## CdSiSb2 (#156)
DFT-LDA results
lowest optical-branch frequency at the BZ center (negative for an imaginary mode): 30.90 cm^-1

## ordered Ge1.5Si0.5C (#156), 1 GPa
rVV10 results
volume per atom: 16 Å3/atom

## Sm2YCdZn4 (#166), [0001] axis strained uniaxially by -3%
DFT-LDA results
magnetic moment per atom: 1.5 Bohr magnetons per atom

## spinel MnRh2O4
PBE0 results
magnetic moment per atom: 0.0 Bohr magnetons per atom

## L12 MnPt3 (Pm-3m)
BLYP results
volume per atom: 16 Å3/atom
experiment: volume = 14.80 Å³/atom (diffraction)

## CdZn3Te4 (P-43m)
PET-MAD-S 1.6 (machine-learned potential) results
Voigt–Reuss–Hill shear modulus: 20.14 GPa
E_VRH: 52.48 GPa
single-crystal elastic constant C11: 61.46 GPa
single-crystal elastic constant C12: 35.85 GPa
single-crystal elastic constant C44: 27.29 GPa

## NaOH (#57), +0.75% (010) biaxial strain
DFT (PBE) results
orientationally averaged effective hole mass (harmonic average): 1.387 m_0

## Zr4Fe6AlSb (#164), in the ferromagnetic phase
DFT (PBEsol) results
average DOS within approximately ±0.4 eV of the Fermi level: 0.690 states/eV per atom
spin polarization around the Fermi energy: -7.88 %
largest local magnetic moment (spin contribution): 1.625 Bohr magnetons

## C15 HfZn2
DFT (PBEsol) results
average DOS within approximately ±0.2 eV of the Fermi level: 1.115 states/eV per atom
Voigt–Reuss–Hill shear modulus: 65.32 GPa
E_VRH: 166.8 GPa
single-crystal elastic constant C11: 210.3 GPa
single-crystal elastic constant C44: 66.06 GPa
S-wave velocity of the polycrystalline material: 2.453 km s⁻¹

## TaWSe4 (#187)
optB88-vdW results
average DOS within approximately ±0.2 eV of the Fermi level: 0.431 states/eV per atom

## Ag3CoF6 (#148)
PBE+U results
magnetic moment per atom: 0.4 Bohr magnetons per atom

## GaAl5As6 (Pm)
PBE+D3(BJ) results
remark: doubtful: it includes the strain energy of another functional's geometry
heat of formation: -0.4 eV/atom

## CoNi2Cu (#10), -2.4% (010) biaxial strain
EAM (force field) results
volume per atom: 11 Å3/atom

## MnSnTa2O8 (C2/m), spins alternating (001) planes
LDA+U results
largest local magnetic moment (spin contribution): 4.469 Bohr magnetons

## In3PAs2 (#156)
PET-OMat-S (machine-learned potential) results
heat of formation: -0.2 eV/atom

## WO3 (Pm-3m), -0.8% uniaxial strain along [001]
WC results
lowest optical-branch frequency at the BZ center (negative for an imaginary mode): -256.7 cm^-1

## CdTe (P63/mmc)
PET-OMAD-S (machine-learned potential) results
bulk modulus B: 53 GPa
experiment: CdTe (4-coordinated): bulk modulus = 42 GPa

## Rb2V4O7 (P-31m)
PBE+U results
magnetic moment per atom: 0.6 Bohr magnetons per atom

## ordered Na0.5Li0.5Ta0.5Nb0.5O3 (#146)
PBE0@PBE results
theoretical bandgap energy: 5.8 eV

## 3C-GaP
DFT (PBEsol) results
remark: without LO-TO splitting
top zone-centre optical mode: 365 cm^-1
experiment: highest zone-centre phonon = 367 cm⁻¹ (zinc blende, Raman spectroscopy)

## rock-salt GeSe
r2SCAN meta-GGA results
longitudinal wave velocity of the polycrystalline aggregate: 4.786 km s⁻¹
S-wave velocity of the polycrystalline material: 2.959 km s⁻¹
ΘD (elastic): 345.9 K

## ordered Cd0.1Zn0.9 (#38), +1.5% (001) biaxial strain
DFT (PBEsol) results
remark: doubtful: the k-mesh, or the interpolation on it, may be too coarse
average DOS within approximately ±0.2 eV of the Fermi level: 0.258 states/eV per atom

## ordered Al0.5Ga0.5As (#46)
GFN1-xTB (tight binding) results
volume per atom: 23 Å3/atom

## Na2Mg2SiSe (#25)
SevenNet-l3i5 (machine-learned potential) results
lowest optical-branch frequency at the BZ center (negative for an imaginary mode): -46.07 cm^-1

## In2GaAl3N6 (Cm), -0.75% biaxial strain in the (001) plane
DFT (PBE) results
unit-cell parameter a: 12.02 Å
unit-cell edge length b: 3.249 Å
c: 7.840 Å
D_calc: 5.201 g cm⁻³
mean nearest-neighbour distance: 1.950 Å
smallest first-neighbour distance of indium: 2.105 Å

## Pd2Au (#71), strained +4.5% in shear between [100] and [010]
DFT (PBE) results
average DOS within approximately ±0.2 eV of the Fermi level: 1.372 states/eV per atom
E(ε) − E(0): 7.075 meV/atom
shear stress: 3.110 GPa

## AgGaSSe, atomically thin sheet, keeping the InGaSSe lattice
BLYP results
average DOS within approximately ±0.2 eV of the Fermi level: 0.757 states/eV per atom

## 4H-SnSe2 (P63mc)
HSE06 hybrid DFT results
theoretical bandgap energy: 0.8 eV
experiment: SnSe2 (CdI2 type, P-3m1): band gap = 1.03 eV (single crystal, 77 K, indirect, forbidden transitions, phonon energy ignored, optical absorption edge)

## LiTi3S6 (#164)
PBE+D3(BJ) results
heat of formation: -1.5 eV/atom

## ordered Ga0.75Al0.25P0.5As0.5 (#8), uniaxial ε_[001] = +1.5%, ε⊥ = 0
DFT (PBE) results
lowest optical-branch frequency at the BZ center (negative for an imaginary mode): 66.24 cm^-1

## ordered Sn0.25Ge0.5Si0.25O2 (#5), -3% (100) biaxial strain
DFT (PBEsol) results
remark: doubtful
out-of-plane strain normal to (100): 1.634 %

## Ti2NbAl5 (#25)
PET-OMAD-S (machine-learned potential) results
bulk modulus B: 113 GPa